First-principles data

hybrid DFT (HSE06) gives YTa(AsO4)2(SO4) (Cc) a calculated least direct gap of 5.18 eV and a calculated band gap with spin-orbit coupling of 5.10 eV.

hybrid DFT (HSE06) predicts that RbGdCdSe3 (Cmcm) has a calculated least direct gap of 2.97 eV and a calculated band gap with spin-orbit coupling of 2.75 eV.

hybrid DFT (HSE06) gives KSCN (Pbcm) a calculated least direct gap of 5.40 eV, a density of 1.84 g/cm³ and an energy above competing phases of 86 meV/atom. In experiments on it, the density is 1.886 g/cm³ (orthorhombic).

hybrid DFT (HSE06) predicts that BiIn₂GaS₆ (#11) has a calculated least direct gap of 2.76 eV and a calculated band gap with spin-orbit coupling of 2.33 eV.

hybrid DFT (HSE06) predicts that Zn₃WN₄ (#25) has a calculated least direct gap of 2.27 eV and a density of 7.14 g/cm³.

hybrid DFT (HSE06) gives stannite CuZn₂GaSe₄ (#121) a calculated least direct gap of 1.86 eV.

hybrid DFT (HSE06) predicts that Bi₃SbTe₆ (#11) has a calculated least direct gap of 0.98 eV, a calculated band gap with spin-orbit coupling of 0.54 eV, a density of 6.89 g/cm³ and an energy above competing phases of 32 meV/atom.

r2SCANh gives rock-salt GeSe (Fm-3m) a calculated least direct gap of 0.17 eV, a density of 5.67 g/cm³ and an energy above competing phases of 137 meV/atom. Experimentally, GeSe (Pnma) has a smallest direct gap of 1.15 eV (single crystal, room-temperature absorption). Experimentally, GeSe (orthorhombic, Pnma) has a density of 5.6 g/cm³ (298 K).

hybrid DFT (HSE06) gives Sc₂GeTe₄ (#12) a calculated least direct gap of 1.48 eV and a calculated band gap with spin-orbit coupling of 1.14 eV.

hybrid DFT (HSE06) gives AgSbSe (#62) a calculated least direct gap of 0.61 eV and a calculated band gap with spin-orbit coupling of 0.46 eV.

hybrid DFT (HSE06) gives Sr4ZrN4 (P-1) a calculated least direct gap of 1.87 eV, a calculated band gap with spin-orbit coupling of 1.77 eV, a density of 4.67 g/cm³ and an energy above competing phases of -40 meV/atom.

hybrid DFT (HSE06) gives Cu₂CdGeTe₂S₂ (#5) a calculated least direct gap of 1.04 eV.